- Ti8W (I4/mmm): DFT (PBEsol) volume 16.4 Å³ per atom
- orthorhombic LiAgScAlSe4 (Aem2, #39): DFT (PBEsol) volume 24.8 Å³ per atom
- monoclinic SnSi4Ge4C (Cm, #8), (100) biaxial strain, ε = +0.75%: r2SCAN meta-GGA volume 20.2 Å³ per atom
- monoclinic CuZnS2O8 (C2/m, #12): SevenNet-l3i5 (machine-learned potential) volume 11.7 Å³ per atom
- cubic quadruple perovskite LaMn7O12, 2 GPa: DFT (PBEsol) volume 10.0 Å³ per atom
- tetragonal Sc5PSe4 (I4/m, #87), +0.8% uniaxial strain parallel to [100]: MACE-MPA-0 (machine-learned potential) volume 20.3 Å³ per atom
- cubic MnAgCuAl (F-43m, #216), (001) biaxial strain, ε = -1%: MACE-MPA-0 (machine-learned potential) volume 14.8 Å³ per atom
- rutile magnesium fluoride (P42/mnm, #136): r2SCAN meta-GGA volume 10.8 Å³ per atom [measured: volume = 10.88 Å³/atom (diffraction)]